formula  symmetry  system  functional  remark  result  measured
Ga3NPAs  Imm2  (100) surface, 5.5 Å film  DFT (PBEsol)  -  surface energy per unit area 0.9 J/m2  -
GaBNP  C2/m, #12  freestanding sheet, 5-layer stack  MS1  -  IP 5.5 eV  -
Ti4SbN2S  P-6m2  (11-20) surface, 4.8 Å film  BLYP  doubtful: it includes the strain energy of another functional's geometry  surface energy per unit area 1.0 J/m2  -
Fe5Co3PtNi  P4mm  (110) surface, 3.8 Å film  hybrid DFT (HSE06)  -  calculated Eg 0.0 eV  -
TaNiO4  I41md, #109  (110) surface plane, 11.6 Å thin film  hybrid DFT (HSE06)  -  IP 8.8 eV  -
Al4YMg  P-3m1, #164  -  TM  -  density of states N(E) averaged over approximately EF ± 0.4 eV 0.455 states/eV per atom  -
MoW2Nb3  P4mm, #99  neutral W vacancy (V(W)) (14-fold site), 24-atom supercell, referenced to the pure elements  DFT (PBEsol)  -  energy of formation 3.9 eV  -
Zr2VSi2  P4/mbm  -  DFT (r2SCAN)  -  formation energy per atom -0.8 eV per atom  -
ordered Ba0.5Sr0.5Al  Cmcm, #63  (110) surface plane, 13.1 Å thin film  DFT (r2SCAN)  -  surface energy per unit area 0.7 J/m2  -
AlAg2BaSe4  I222, #23  (100) surface plane, 10.4 Å thin film  r2SCAN+SOC  doubtful: a label or description may not fit the structure that was computed  WF 5.7 eV  -
ZnRh5Fe4  P4/mmm, #123  (110) surface plane, 8.4 Å thin film  DFT (r2SCAN)  -  surface energy per unit area 2.1 J/m2  -
bcc Fe  Im-3m  -  hybrid DFT (HSE06)  -  density of states N(E) averaged over approximately EF ± 0.4 eV 0.495 states/eV per atom; spin polarization near EF -63.84 %; maximum site-projected spin moment 2.776 Bohr magnetons  ordered moment = 2.18 μB (for Fe, spin moment, 3d plus 4s, neutron diffraction)
double perovskite MoCaSr2O6  -  Lu substituting for Sr (Lu(Sr)), site fraction 1/8  DFT (r2SCAN)  -  total spin magnetic moment of the cell 1 Bohr magnetons; maximum site-projected spin moment 0.228 Bohr magnetons  -
FeMn2Ge  F-43m, #216  (110) surface plane, 4.0 Å thin film  DFT (PBEsol)  -  density of states N(E) averaged over approximately EF ± 0.2 eV 0.816 states/eV per atom; spin polarization near EF -27.82 %; maximum site-projected spin moment 3.704 Bohr magnetons  -
cubic caesium cadmium chloride  Pm-3m, #221  -  PET-OMAD-S (machine-learned potential)  -  mean atomic volume 28 A^3/atom  volume = 28.12 Å³/atom (diffraction)
InLa3Mg2  P4/mmm, #123  (101) surface plane, 14.8 Å thin film  DFT (PBEsol)  -  WF 3.0 eV  -